First-principles data

Q: What does DFT (PBEsol) give for the (001) surface of ErVO4 [I41/a] (5.5 Å film)?
A: The theoretical band gap is 0.60 eV.

Q: What does r²SCAN+D3(BJ)-ATM give for the (10-10) surface of trigonal MoVC2 [P-3m1] (9.9 Å slab)?
A: The density of states within about 0.2 eV of the Fermi level is 0.606 states/eV per atom.

Task: estimate the r²SCAN+SOC result for Ge substituting for In in MgLaZn2In [I-4m2] (1 in 5).
Answer: density of states within about 0.4 eV of the Fermi level 0.452 states/eV per atom

Q: What does HSE06 hybrid DFT give for V(Sn)× in monoclinic Ba3Pt7Sn2 [C2/m] (supercell of 36 atoms)?
A: The density of states within about 0.4 eV of the Fermi level is 0.332 states/eV per atom.

As measured, undoped Ag2HgSnS4 (wurtzite-stannite, Pmn21) has a band gap of 1.32 eV.
Q: What does HSE06 hybrid DFT give for Cl substituting for S (site 2 of 3) in Ag2HgSnS4 [Pmn21] (1 in 16)?
A: The theoretical widest gap near the Fermi level is 0.952 eV and the theoretical gap between filled and empty levels is 0.000 eV.

Task: estimate the OFR2 result for the (001) surface of tetragonal RhGa4 [P-421c] (13.0 Å slab) (remark: doubtful: it includes the strain energy of another functional's geometry).
Answer: surface energy 1.14 J/m2

Task: estimate the r²SCAN+D3(BJ) result for V(Al)× in tetragonal TiGaAl [I41/amd] (24-atom supercell, referenced to the pure elements).
Answer: formation energy 2.24 eV

Task: estimate the SevenNet-0 (machine-learned potential) result for vanadium substituting for Cr in C40 chromium disilicide [P6222] (substituted fraction x = 1/9).
Answer: substitution energy -0.24 eV

Task: estimate the rVV10 result for Ca substituting for Ta in 2H-TaSe2 [P63/mmc] (1 in 8).
Answer: substitution energy 0.32 eV

Task: estimate the r2SCAN meta-GGA result for triclinic Cs2Ti2TeSe3 [P1].
Answer: shear modulus (Hill average) 6.17 GPa, Young's modulus (Hill average) 16.12 GPa, largest spin moment on one atom 0.882 μB, energy of mixing from CsTiTe2 and CsTiSe2 in the C2/c structure 2.993 meV/atom, Poisson's ratio (Hill average) 0.307 and longitudinal speed of sound in a polycrystal 2.360 km/s

Task: estimate the SevenNet-0 (machine-learned potential) result for Te(Se) (site 3 of 5) in monoclinic NbMo3S3Se5 [Cm] (substituted fraction x = 1/10) (remark: doubtful: it includes the strain energy of another functional's geometry).
Answer: substitution energy 0.51 eV

Task: estimate the HSE06 hybrid DFT result for the (110) surface of cubic Rb3CrH6 [Fm-3m] (9.3 Å slab).
Answer: theoretical band gap 3.29 eV

Q: What does r2SCAN meta-GGA give for In(Al) in rhombohedral Ti3AlC [R-3m] (substituted fraction x = 1/7)?
A: The substitution energy is 0.06 eV.

Task: estimate the DFT (PBEsol) result for a two-dimensional crystal of monoclinic Pd3NiSe8 [C2/m] (1 layer thick).
Answer: electron affinity 4.84 eV

Task: estimate the r2SCAN meta-GGA result for Al(In) (site 2 of 2) in tetragonal ZrPt12In3 [P4/mmm] (substituted fraction x = 1/6).
Answer: density of states within about 0.4 eV of the Fermi level 0.554 states/eV per atom

Q: What does DFT (PBEsol) give for V(K)× in cubic K2NbRuO6 [Fm-3m] (supercell of 30 atoms)?
A: The density of states within about 0.4 eV of the Fermi level is 0.445 states/eV per atom.

Q: What does HSE06 hybrid DFT give for the (10-11) surface of trigonal RaCd2Sb2 [P-3m1] (11.1 Å slab)?
A: The electron affinity is 2.87 eV.

Q: What does r2SCAN meta-GGA give for V(Ba)× in tetragonal BaIr2Sn2 [I4/mmm] (supercell of 25 atoms)?
A: The density of states within about 0.4 eV of the Fermi level is 0.344 states/eV per atom.

Q: What does SevenNet-0 (machine-learned potential) give for tetragonal MnBiO4 [I41/amd]?
A: The volume is 14.0 Å³/atom.

As measured, MgO2 (Pa-3) has an optical gap of 4.41 eV (nanostructure, UV-Vis absorption).
Q: What does HSE06 hybrid DFT give for In(Mg) in cubic magnesium dioxide (In doping level: 12.5%)?
A: The theoretical widest gap near the Fermi level is 4.855 eV and the theoretical gap between filled and empty levels is 0.000 eV.

Q: What does LDA (VWN) give for the (10-10) surface of Mo2Zn [P-3m1] (19.1 Å film)?
A: The density of states within about 0.2 eV of the Fermi level is 0.642 states/eV per atom.

Q: What does DFT (PBEsol) give for C(N) (site 1 of 7) in rhombohedral Ga2Al5N7 [R3m] (C doping level: 14.3%)?
A: The theoretical gap between filled and empty levels is 0.000 eV.

Q: What does DFT-LDA give for a neutral Al-on-Sc antisite (site 1 of 4) in Sc5Al3N8 [P4mm] (32-atom cell, from the pure elements) (remark: doubtful: it includes the strain energy of another functional's geometry)?
A: The formation energy is 2.29 eV.

Task: estimate the HSE03 result for the (100) surface of monoclinic CoSe2 (cobalt diselenide) [C2/m] (8.8 Å slab) (remark: doubtful: it includes the strain energy of another functional's geometry).
Answer: surface energy 0.73 J/m2